Q: What does PET-OMat-S (machine-learned potential) give for FeGa$_{5}$Ru$_{4}$ (P4/mmm)?
A: The bulk modulus B$_{0}$ is 163 GPa.

Q: What does DFT-PBEsol give for Nb5MnRh4 (P4/mmm)?
A: The formation enthalpy is -0.33 eV atom⁻¹.

Task: estimate the SevenNet-0 (machine-learned potential) result for SnZn$_{3}$ (Pm$\bar{3}$m).
Answer: formation enthalpy 0.11 eV atom⁻¹

Task: estimate the rev-vdW-DF2 result for Hf$_{2}$S$_{4}$Se$_{2}$Ta (Cm) (fixed Hf$_{2}$VS$_{4}$Se$_{2}$ cell).
Answer: mean nearest-neighbor separation 2.524 Å and average Ta-site bond length (6 nearest neighbors) 2.504 Å

Task: estimate the PET-OMat-S (machine-learned potential) result for Cr$_{3}$V$_{5}$ (P4/mmm) (under uniaxial strain of -1% in the [110] direction).
Answer: volume per atom 12.6 A^3/atom

Task: estimate the DFT-PBEsol result for Hg5ZnS2Te4 (P3m1) (+2% uniaxial strain along [1-100], other dimensions held).
Answer: calculated energy band gap 0.00 eV

Q: What does DFT (r2SCAN) give for GaTi$_{6}$Zn (Pm$\bar{3}$) ((001) biaxial strain, ε$_{∥}$ = +4.5%, ε$_{⊥}$ = 0)?
A: The electronic density of states near the Fermi level (within about 0.2 eV) is 0.957 states/eV per atom, the strain energy is 51.72 meV/atom and the avg. in-plane stress (+ = tension) is 10.82 GPa.

Q: What does MACE-MPA-0 (machine-learned potential) give for PtCu6 (Fmmm)?
A: The formation enthalpy is 0.02 eV atom⁻¹.

Q: What does DFT-PBEsol give for AlF$_{6}$Ir (R$\bar{3}$)?
A: The volume per atom is 11.5 A^3/atom.

Task: estimate the DFT (r2SCAN) result for Au$_{3}$Mn$_{2}$Ni$_{3}$ (Pmmm).
Answer: bulk modulus B$_{0}$ 165 GPa

Task: estimate the DFT (r2SCAN) result for Mo$_{2}$N$_{3}$Ti$_{2}$ (I4/mmm).
Answer: electronic density of states near the Fermi level (within about 0.2 eV) 0.371 states/eV per atom

Task: estimate the DFT (r2SCAN) result for Mg3P2O8 (Cmce) (+1% biaxial strain in the (001) plane).
Answer: volume per atom 9.9 A^3/atom
Experimentally, unstrained Mg3P2O8 (P21/c) has a volume of 12.18 Å³/atom (diffraction).